Simulation summary

Compound; Space group; System; Theory; Remark; Result; measured
tetragonal Ni8PtMn3; P4/mmm; -; GGA-PBE; -; formation energy from the elements -0.15 eV atom⁻¹; -
InNbO2; R-3m; -; GGA-PBEsol; -; "theoretical density 6.977 g/cm3; ⟨dNN⟩ 2.328 angstrom; lattice parameter a 2.989 angstrom; unit-cell edge length c 22.12 angstrom; mean distance between the indium site and the 6 closest atoms 2.989 angstrom"; -
Ca3PbF8; Cmmm; +3% biaxial strain in the (001) plane, other dimensions held; GGA-PBEsol; -; "ΔE vs. the undeformed cell 14.61 meV/atom; mean biaxial stress (tension positive) 5.040 GPa"; -
VGe3; Pm-3n; -; GGA-PBE; -; magnetic moment 0.41 μB per atom; -
orthorhombic Ti2CaSrO6; Imm2; -; GGA-PBE; -; CBM effective mass 0.76 m_e; -
tetragonal TiHfPbSrO6; I-4; (100) in-plane biaxial strain of +1%; GGA-PBE; doubtful; hole conductivity effective mass (directional harmonic mean) 1.108 m_e; -
orthorhombic Te2MoO9; Cmmm; -; PET-MAD-S 1.6 (machine-learned potential); -; K0 161 GPa; -
cubic LuYO3; Pm-3m; -; r2SCAN meta-GGA; -; calculated minimum direct band gap 1.200 eV; -
orthorhombic Cr3B4; Immm; (001) in-plane biaxial strain of -1%; GGA-PBE; -; average volume per atom 7.9 A^3/atom; unstrained Cr3B4 (Immm): volume 8.20 Å³/atom (diffraction)
monoclinic MgGeO3; C2/m; (001) in-plane biaxial strain of +1.5%; GGA-PBEsol; -; average volume per atom 10.3 A^3/atom; unstrained MgGeO3 (C2/c): volume 10.88 Å³/atom (293 K, diffraction)
orthorhombic TiGeO4; Cmmm; -; r2SCAN meta-GGA; -; average volume per atom 9.9 A^3/atom; -
4H-Ag; P63/mmc; -; GFN1-xTB (tight binding); -; average volume per atom 18.9 A^3/atom; volume 18.04 Å³/atom (diffraction)
rhombohedral SbBiNAs; R3m; -; PBE+D3(BJ); -; average volume per atom 21.3 A^3/atom; -
tetragonal TlCu2Se2; I4/mmm; lattice fixed to that of Cu2TlTe2; TPSS; -; DOS near EF (about ±0.2 eV) 0.522 states/eV per atom; -
tetragonal AlLaO3; I4/mcm; (001) in-plane biaxial strain of +1%; GGA-PBE; -; "lattice parameter a 5.441 angstrom; unit-cell edge length c 7.614 angstrom; theoretical density 6.302 g/cm3; ⟨dNN⟩ 2.044 angstrom; shortest Al–X distance (X in the first shell) 1.903 angstrom; longest Al–X distance (X = first-shell neighbor) 1.940 angstrom"; unstrained AlLaO3 (perovskite, R-3c): density 6.532 g/cm³ (from unit-cell volume)
tetragonal AlScIn2N4; I-4; -; MACE-MPA-0 (machine-learned potential); -; lowest optical phonon frequency at Γ (imaginary shown as negative) 127.3 1/cm; -
orthorhombic ZrPbO3; Amm2; (001) in-plane biaxial strain of -2%; GGA-PBE; -; "lattice parameter a 4.082 angstrom; unit-cell edge length b 5.808 angstrom; unit-cell edge length c 6.197 angstrom; theoretical density 7.832 g/cm3; ⟨dNN⟩ 2.101 angstrom; shortest Zr–X distance (X in the first shell) 2.016 angstrom"; "ZrPbO3 (Amm2): a = 4.134, b = 5.89, c = 5.897 Å (diffraction, on the paper's own axes); unstrained ZrPbO3 (Pbam): density 8.3 g/cm³"
trigonal W2TaN3; P-3m1; -; GGA-PBEsol; -; average volume per atom 10.2 A^3/atom; -
trigonal Al4GaScN6; P3m1; -; GGA-PBE; -; formation energy from the elements -1.24 eV atom⁻¹; -
hexagonal Cu2SeTe; P-6m2; [0001] axis strained by +1.6%, remaining dimensions unchanged; PET-OMAD-S (machine-learned potential); without LO-TO splitting; highest phonon wavenumber at q = 0 (without LO–TO splitting) 174 1/cm; -
orthorhombic Sn9Si7; Cmm2; (001) in-plane biaxial strain of +1.6%; MACE-MPA-0 (machine-learned potential); -; average volume per atom 28.5 A^3/atom; -
hexagonal ZnK6Te4; P6_3mc; (0001) in-plane biaxial strain of +2%; GLLB-SC; -; hole conductivity effective mass (directional harmonic mean) 1.046 m_e; -
orthorhombic CrW2TeO12; Imm2; -; GGA-PBEsol; -; "theoretical density 5.764 g/cm3; ⟨dNN⟩ 1.813 angstrom; lattice parameter a 7.444 angstrom; unit-cell edge length b 7.470 angstrom; unit-cell edge length c 7.661 angstrom; mean distance between the tellurium site and the 5 closest atoms 1.903 angstrom"; -
rhombohedral Al3Ga2P2As3; R3m; uniaxially strained by +3% along [1-100]; DFT-LDA; -; CBM effective mass 0.12 m_e; -